Compound	Space group	measured	Method	Remark	Result
Li5Pt2	Ibam	-	r2SCAN+rVV10	-	maximum plasma frequency over all directions 4.78 eV; plasma frequency anisotropy (ω_p,max − ω_p,min) 0.38 eV
Ag₃AsBr₆	R-3	-	DFT (r2SCAN)	-	formation energy from the elements -0.44 eV atom⁻¹
VRe	Pm-3m	-	DFT (r2SCAN)	-	crystal density 14.28 g cm⁻³; E_coh per atom 6.55 eV atom⁻¹; density of states at the Fermi level 0.43 per eV per atom
Zr₂SiSb₃	P-4m2	-	r2SCAN+rVV10	-	net magnetic moment μ 0.00 Bohr magnetons per atom
MgAl₂GeSb₄	I-4	-	r2SCAN+rVV10	-	net magnetic moment μ 0.00 Bohr magnetons per atom
Zr2PbC	P63/mmc	-	r2SCAN+rVV10, from the optical spectrum	-	intraband plasma frequency 4.94 eV
strontium trisulfide (SrS₃)	P-42₁m	-	DFT (r2SCAN)	-	atomic volume 22.6 Å³ per atom
GaB₂P₃O₁₂	I-4	-	DFT (r2SCAN)	-	atomic volume 11.6 Å³ per atom
LiMgN	P4/nmm	LiMgN (antifluorite type): density = 2.41 g/cm³	rev-vdW-DF2	-	crystal density 2.08 g cm⁻³; formation energy ΔE_cp relative to the most competing phases 173 meV per atom
Ba₂BiNbO₆	R-3	-	an optimally tuned hybrid (PBE-based)	-	short-range HFX fraction α_SR (tuned) 20.4 %; spatial spread of the Wannier orbital on which the hybrid functional is tuned 1.42 Å²
LaAu₂Cd₃	P6/mmm	-	DFT (r2SCAN)	-	crystal density 10.61 g cm⁻³; formation energy ΔE_cp relative to the most competing phases 32 meV per atom; E_coh per atom 2.82 eV atom⁻¹; density of states at the Fermi level 0.54 per eV per atom
HoTl₄In₅	Cmmm	-	DFT (r2SCAN)	4f levels left out	theoretical bandgap energy 0.00 eV
Ti₂CS MAX phase	-	-	r2SCAN+rVV10	-	formation energy from the elements -1.47 eV atom⁻¹
galena (lead monosulfide)	Fm-3m	-	r2SCAN+rVV10	-	lowest optical phonon frequency 61 cm-1; maximum phonon frequency ω_max at Γ (with NAC) 225 cm-1
Mg2H2Te	P-3m1	-	DFT (r2SCAN)	-	average electron effective mass 0.35 m_e
LuTe	P63/mmc	LuTe (Fm-3m): volume = 26.48 Å³/atom (diffraction)	DFT (r2SCAN)	-	atomic volume 27.6 Å³ per atom
Ba₂PtTiO₆	Fm-3m	-	DFT (r2SCAN)	-	atomic volume 12.9 Å³ per atom
Sc₂PdAu	Fm-3m	-	DFT (r2SCAN)	-	net magnetic moment μ 0.00 Bohr magnetons per atom
HfZrO2Se2	R3	-	hybrid DFT (HSE06)	-	theoretical minimum direct band gap 3.19 eV
ZrWRe	Imma	-	DFT (r2SCAN)	-	net magnetic moment μ 0.00 Bohr magnetons per atom
RaGaGeH	P3m1	-	DFT (r2SCAN)	with a line 93% as strong at 1235 cm⁻¹	frequency of the most intense IR-active mode 856 cm-1
Au₅Cd	C2/m	-	DFT (r2SCAN)	-	atomic volume 17.9 Å³ per atom
Zr₃Al₄C₆	R-3m	-	DFT (r2SCAN)	-	theoretical bandgap energy 0.00 eV
Tb₃Pd₄In	Im-3m	-	a learned potential, quasi-harmonic to first order, on a structure that the potential relaxed and DFT didn't	-	mean linear thermal expansivity at 300 K calculated with a machine-learned force field (MLFF) 16.1 ppm/K; linear thermal expansivity α averaged over 300–1000 K with a machine-learned force field 16.3 ppm/K; average Grüneisen parameter at 300 K from a machine-learning potential 2.39; MLIP-predicted isochoric thermal pressure coefficient at 300 K 4.86 MPa/K; linear thermal expansion coefficient along the a axis at 300 K from a machine-learning potential 16.1 ppm/K; linear thermal expansivity parallel to b at T = 300 K (machine-learned force field) 16.1 ppm/K